formula, space group, system, functional, volume per atom [Å³/atom], measured
La-Mo-Ga compound LaMoGa, P4/nmm, -, r2SCAN, 22.6, -
Tc-Al compound Tc₂Al, I4/mmm, -, r2SCAN, 13.9, -
ScTi₄P₅ (scandium titanium phosphide), P6₃/mmc, -, r2SCAN+rVV10, 15.9, -
rhombohedral barium cyanamide, -, -, r2SCAN+rVV10, 19.5, -
Sc3ZrN, P63/mmc, -, r2SCAN, 19.4, -
PtAu₂ZrO₅ (platinum gold zirconium oxide), P1̄, -, r2SCAN, 13.2, -
IrMo₃Te₅ (iridium molybdenum telluride), P1̄, ISPIN = 1, r2SCAN+rVV10, 27.3, -
NiP2Se7, P-3m1, -, r2SCAN+rVV10, 20.0, -
ScGa4, I4/mmm, no spin, r2SCAN, 17.6, -
LiMnSBr, Pmn2₁, -, r2SCAN+U+rVV10, 23.3, -
Ba₄Ag₂PbBi₂Te₆, R3̄m, -, r2SCAN+rVV10, 37.7, -
Tl2Hg2Cd4Te7, P42nm, -, r2SCAN+rVV10, 35.3, -
BaCaCl₄F₁₆, I4̄, -, r2SCAN+rVV10, 14.0, -
MoGe₃P₅, P1̄, -, r2SCAN+rVV10, 18.4, -
CaBi(PO₄)Cl₂, P2₁, -, r2SCAN+rVV10, 17.6, -
ZrO2, Pbcn, -, r2SCAN+U, 12.4, "ZrO2 (P21/c): volume = 11.73 Å³/atom (298 K, diffraction)"
Ag2O, Fd-3m, -, HSE06, 36.0, Ag2O (Pn-3m): volume = 17.50 Å³/atom (diffraction)
IrPtSnSiSb, P2₁, -, r2SCAN+rVV10, 19.2, -
Ti-In-Sn compound TiIn₂Sn, P2/m, -, r2SCAN, 22.5, -
Sc₂Rh₅AlB₂ (scandium rhodium aluminum boride), P4/mbm, -, r2SCAN, 13.1, -
SrCaAu₂As₂ (strontium calcium gold arsenide), Pnnm, -, r2SCAN+rVV10, 23.2, -
Cu5Se3, P21/c, -, r2SCAN+rVV10, 16.8, -
MgCu2As2, P-3m1, -, r2SCAN+rVV10, 17.1, -
TiGa₃Si₂ (titanium gallium silicide), Pmma, -, r2SCAN, 17.1, -